Computed values

Q: What does PBEsol give for the rhombohedral CdSiCTe(112̄0) surface in R3m (film thickness 3.9 Å)?
A: The E_vac − E_CBM is 4.02 eV.

Q: What does PBE give for Y6GaB2Pb in P4/mmm (remark: doubtful: it includes the strain energy of another functional's geometry)?
A: The formation energy from the elements is -0.34 eV/atom.

Q: What does LDA give for Zn substituting for Al (11-fold site) in delta-Al3Ni2 in P-3m1 (1 in 18)?
A: The average DOS within approximately ±0.4 eV of the Fermi level is 0.313 states/eV per atom.

Q: What does rev-vdW-DF2 give for a freestanding sheet of monoclinic PtSn₂SSe₅ in Cm (1-layer)?
A: The theoretical E_g (direct) is 1.115 eV.

Task: estimate the r2SCAN result for cubic SnFe₈Ti₄C₃ in Pm3̄m.
Answer: average DOS within approximately ±0.4 eV of the Fermi level 0.199 states/eV per atom, modulus of rigidity (Hill average) 30.94 GPa, modulus of elasticity (Hill average) 89.03 GPa and ν_VRH 0.439

Task: estimate the PET-MAD-S 1.6 (machine-learned potential) result for AuCu3-type YIn3 in Pm-3m.
Answer: compression modulus 53 GPa

Q: What does PBEsol give for a neutral Se monovacancy (5-fold site) in orthorhombic La₄Se₃O₄ in Amm2 (33-atom supercell)?
A: The largest displacement of a host atom is 1.317 Å.

Task: estimate the vdW-DF-C09 result for orthorhombic Ga₂La in Imma.
Answer: average DOS within approximately ±0.2 eV of the Fermi level 0.607 states/eV per atom

Q: What does HSE06@PBE give for the cotunnite-type CaH₂(100) surface in Pnma (film thickness 5.9 Å)?
A: The E_vac − E_CBM is 1.68 eV.

Task: estimate the PET-OMAD-S (machine-learned potential) result for the orthorhombic WC(001) surface in Cmcm (film thickness 5.9 Å).
Answer: surface energy σ 3.28 J/m2
In experiments on WC (P-6m2), the mean surface energy is 2.8 J/m².

Task: estimate the LDA result for the (100) surface of Fe2ZrSi2 in I4/mmm (7.6 Å film) (remark: doubtful).
Answer: average DOS within approximately ±0.2 eV of the Fermi level 0.956 states/eV per atom

Task: estimate the PBEsol result for the monoclinic Al₂Ni(100) surface in C2/m (film thickness 18.9 Å).
Answer: surface energy σ 1.62 J/m2

Q: What does r2SCAN give for a freestanding sheet of ordered CrI₂.₅Cl₀.₅?
A: The theoretical E_gap is 1.56 eV.

Task: estimate the PBEsol result for rhombohedral AlYO₃ in R3̄c.
Answer: ⟨ε_∞⟩ 4.278, long-wavelength index of refraction (isotropic average) 2.068 and double refraction (n_e − n_o) -0.046
As measured, AlYO3 (Pnma) has a refractive index of 1.95 (298 K, Ce-activated) and a size of the birefringence of 0.017 (single crystal, at 589 nm). As measured, AlYO3 (orthorhombic distorted perovskite (Pbnm), Pnma) has an electronic permittivity of 3.7 (single crystal, along c, 300 K, spectroscopic ellipsometry).

Q: What does SevenNet-l3i5 (machine-learned potential) give for HfGeTi2O8 in P3?
A: The mean atomic volume is 25.0 Å³/atom.

Q: What does PBE give for orthorhombic Ge₂As₂O in Cmc2₁?
A: The mean atomic volume is 22.8 Å³/atom.

Q: What does PBE give for tetragonal InSc₂N₃ in I4/mmm?
A: The modulus of rigidity (Hill average) is 122.5 GPa, the modulus of elasticity (Hill average) is 300.6 GPa, the C11 is 374.4 GPa, the C12 is 68.64 GPa, the C13 is 117.2 GPa and the C33 is 298.8 GPa.

Q: What does LDA give for neutral Sr on the Sn site in tetragonal Sn₂Ag₂Sr in I4/mmm (25 atoms per supercell, pure elements as reference)?
A: The defect formation energy is 0.92 eV.

Q: What does r²SCAN+SOC give for Br substituting for Se in Cu4OSe in P-43m (1 in 4)?
A: The substitutional energy is 2.20 eV.

Q: What does LDA give for a freestanding sheet of orthorhombic SnSe in Pnma (N = 4 layers)?
A: The theoretical E_gap is 0.68 eV.
Experiment gives SnSe (alpha phase, Pnma) a band gap of 1.4 eV (few layers, film, 6 layers, 4.2 K, scanning tunneling spectroscopy).

Q: What does PBE give for rhombohedral Ir₂CdMgSr₆O₁₂ in R32?
A: The theoretical E_gap is 0.00 eV.

Task: estimate the r2SCAN result for rhombohedral InBAsBi in R3m.
Answer: lattice parameter along the a axis 4.095 Å and lattice parameter c 20.44 Å

Task: estimate the PBE result for the wurtzite CdS(101̄0) surface in P6₃mc (film thickness 7.2 Å).
Answer: E_vac − E_VBM 5.89 eV
As measured, CdS (P63mc) has an ionisation energy of 7.26 eV (photoemission).

Task: estimate the PBEsol result for tetragonal Ga₄Ti₂Zr in I4/mmm.
Answer: lattice parameter along the a axis 6.492 Å and lattice parameter c 5.381 Å

Q: What does PBE give for the (010) surface of Ta2O5 in Cmmm (6.6 Å film)?
A: The E_vac − E_CBM is 3.71 eV.
In the lab, Ta2O5 (phase not stated) shows an electron affinity of 3.3 eV.

Q: What does optB88-vdW give for the orthorhombic Zn₂NbZr(010) surface in Amm2 (film thickness 4.7 Å)?
A: The average DOS within approximately ±0.2 eV of the Fermi level is 0.738 states/eV per atom.

Q: What does PBEsol give for corundum V₂O₃?
A: The formation energy from the elements is -2.40 eV/atom.
In the lab, it shows a formation enthalpy of -1300 kJ/mol (298 K).

Task: estimate the PBE result for the rhombohedral ordered PbS₀.₅Se₀.₅(101̄0) surface in R3̄m (film thickness 3.7 Å).
Answer: theoretical E_gap 0.59 eV
When bulk PbS0.5Se0.5 (alloy, Fm-3m) is measured, the band gap is 0.33 eV (300 K).

Task: estimate the PBE0 result for Mo on the Te site in cubic Cs₂TeCl₆ in Fm3̄m (on 1 of 4 sublattice sites) (remark: doubtful).
Answer: theoretical maximum gap around the Fermi energy 2.507 eV
When undoped Cs2TeCl6 (Fm-3m) is measured, the optical gap is 3.15 eV (powder, 300 K, UV-vis absorption).

Task: estimate the LDA result for rock-salt AlAs.
Answer: average DOS within approximately ±0.4 eV of the Fermi level 0.376 states/eV per atom

Q: What does vdW-DF-cx give for a sheet of Hf2ZrS6 in C2/m (1 layer)?
A: The directionally averaged hole effective mass (harmonic mean) is 0.253 m₀.

Q: What does PBE give for Mn on the Fe site in orthorhombic Co₃FeB₂ in Fmm2 (on 1 of 6 sublattice sites)?
A: The average DOS within approximately ±0.4 eV of the Fermi level is 0.900 states/eV per atom, the spin polarization near the Fermi level is -42.79 %, the net spin magnetic moment per cell is 32.54 Bohr magnetons and the max. atomic spin moment m_s is 2.272 Bohr magnetons.